Volume: calculated and measured

KPO2F2 (Pnma). Calculations give 14.68 Å³/atom with r2SCAN+rVV10, 16.48 Å³/atom with PBE0 and 15.41 Å³/atom with DFT-r2SCAN. In the lab it is 15.87 Å³/atom (diffraction).

Ba4Ga4SnSe12 (P-421c). Calculations give 27.26 Å³/atom with DFT (LDA), 29.6 Å³/atom with PBE0, 29.66 Å³/atom with DFT-HSE06, 31.46 Å³/atom with B3LYP, 29.04 Å³/atom with r2SCAN+D4, 28.31 Å³/atom with DFT-PBEsol, 29.55 Å³/atom with DFT-r2SCAN and 30.23 Å³/atom with DFT-PBE. Experiment gives 28.69 Å³/atom (153 K, diffraction).

C3H7MnNO7 (P212121). Calculations give 10.32 Å³/atom with r2SCAN+U+rVV10. Measurements give 10.78 Å³/atom (293 K, diffraction).

β-Cu2V2O7 (C2/c). Calculations give 13.35 Å³/atom with r2SCAN+U, 13.29 Å³/atom with DFT-r2SCAN and 13.15 Å³/atom with r2SCAN+U+rVV10. Measurements give 13.30 Å³/atom (diffraction).

C8H9N3O3 (P21). Calculations give 8.98 Å³/atom with r2SCAN+rVV10. Experiment gives 9.60 Å³/atom (173 K, diffraction).

Li3Zr4F19 (P-1). Calculations give 13.21 Å³/atom with DFT-r2SCAN. Experiment gives 13.19 Å³/atom (294 K, diffraction).

black P. Calculations give 20.7 Å³/atom with optPBE-vdW, 19.43 Å³/atom with r2SCAN+D3(BJ), 22.67 Å³/atom with vdW-DF2, 19.96 Å³/atom with optB88-vdW, 20.43 Å³/atom with rVV10, 19.72 Å³/atom with r2SCAN+rVV10, 19.69 Å³/atom with r2SCAN+D4 and 17.65 Å³/atom with DFT (LDA). Experiment gives 19.03 Å³/atom (293 K, diffraction).

C2H5Cd2N5O8S2 (P-1). Calculations give 10.35 Å³/atom with r2SCAN+rVV10. Experiment gives 10.57 Å³/atom (293 K, diffraction).